{"formula": "Ga2Al4P3As3", "sg": "Pm, No. 6", "case": "(001) biaxial strain, ε = -1.5%", "xc": "MACE-MPA-0+D3(BJ) (machine-learned potential)", "atomic volume [Å^3/atom]": 21.0}
{"formula": "Bi2GeO5", "sg": "Cmc21, No. 36", "case": "(001) biaxial strain, ε = +1.5%", "xc": "MACE-MPA-0 (machine-learned potential)", "atomic volume [Å^3/atom]": 15.6, "expt.": "unstrained Bi2GeO5 (Cmc21): volume 14.46 Å³/atom (diffraction)"}
{"formula": "Ti4Ru2CoCu", "sg": "Amm2, No. 38", "xc": "r2SCAN", "atomic volume [Å^3/atom]": 14.0}
{"formula": "Ta3Mo5", "sg": "Imm2", "case": "at 2 GPa", "xc": "PBEsol", "atomic volume [Å^3/atom]": 16.0}
{"formula": "Nb5WC3N3", "sg": "P3m1, No. 156", "xc": "PET-OMAD-S (machine-learned potential)", "atomic volume [Å^3/atom]": 10.8}
{"formula": "TiWCSi", "sg": "R3m, No. 160", "case": "(0001) biaxial strain, ε = +2.4%", "xc": "PBEsol", "atomic volume [Å^3/atom]": 13.1}
{"formula": "RbCrS2O8", "sg": "P-3, No. 147", "xc": "OFR2", "atomic volume [Å^3/atom]": 13.5}
{"formula": "Zn2PbS3", "sg": "P-3m1", "xc": "r2SCAN", "atomic volume [Å^3/atom]": 19.3}
{"formula": "Nb6MnMg", "sg": "Pm-3", "case": "-0.8% uniaxial strain along [111]", "xc": "PBEsol", "atomic volume [Å^3/atom]": 16.7}
{"formula": "C4H8Cl2N8Zn", "sg": "P21/c, No. 14", "xc": "rVV10", "atomic volume [Å^3/atom]": 11.6, "expt.": "volume 12.12 Å³/atom (293 K, diffraction)"}
{"formula": "YPt7", "sg": "Fm-3m, No. 225", "xc": "PBEsol", "atomic volume [Å^3/atom]": 15.8}
{"formula": "Pb2Zr3O8", "sg": "C2/m, No. 12", "xc": "SevenNet-l3i5 (machine-learned potential)", "atomic volume [Å^3/atom]": 16.5}
{"formula": "wolframite-type ZnWO4", "case": "at 5 gigapascals", "xc": "MACE-MPA-0+D3(BJ) (machine-learned potential)", "atomic volume [Å^3/atom]": 11.0, "expt.": "ZnWO4 (P2/c) at ambient pressure: volume 11.03 Å³/atom (diffraction)"}
{"formula": "PtAl3", "sg": "P63/mmc, No. 194", "xc": "PET-MAD-S 1.6 (machine-learned potential)", "atomic volume [Å^3/atom]": 15.8}
{"formula": "Mn5Al6", "sg": "Immm, No. 71", "xc": "HSE12s", "remark": "doubtful: it relaxed to a cell whose proportions differ from the given one's by over 8%", "atomic volume [Å^3/atom]": 16.6}
{"formula": "HgCd4SSe4", "sg": "R3m, No. 160", "xc": "r2SCAN", "atomic volume [Å^3/atom]": 28.3}
{"formula": "LaZr2Ru2", "sg": "I4/mmm, No. 139", "xc": "BEEF-vdW", "atomic volume [Å^3/atom]": 22.9}
{"formula": "CSi5", "sg": "C222, No. 21", "xc": "Tersoff (force field)", "atomic volume [Å^3/atom]": 16.0}
{"formula": "K2TaBr6", "sg": "Fm-3m, No. 225", "xc": "r2SCAN", "atomic volume [Å^3/atom]": 31.9}
{"formula": "W3Mo4", "sg": "Fmm2, No. 42", "case": "-1.6% uniaxial deformation along [001]", "xc": "r2SCAN", "atomic volume [Å^3/atom]": 15.7}
{"formula": "La4RhAg3", "sg": "Pmm2", "case": "-2.25% biaxial strain in the (100) plane", "xc": "r2SCAN+D3(BJ)", "atomic volume [Å^3/atom]": 26.6}
{"formula": "A15 Ta3Sn", "xc": "PBEsol", "atomic volume [Å^3/atom]": 18.2, "expt.": "volume 18.36 Å³/atom (diffraction)"}
{"formula": "ZnHg2S2Se", "sg": "C2, No. 5", "xc": "PBEsol", "atomic volume [Å^3/atom]": 22.2}
{"formula": "C5H5ClIN", "sg": "P21/m", "case": "-2.25% uniaxial strain along [001]", "xc": "rVV10", "atomic volume [Å^3/atom]": 13.8, "expt.": "unstrained C5H5ClIN (P21/m): volume 14.63 Å³/atom (295 K, diffraction)"}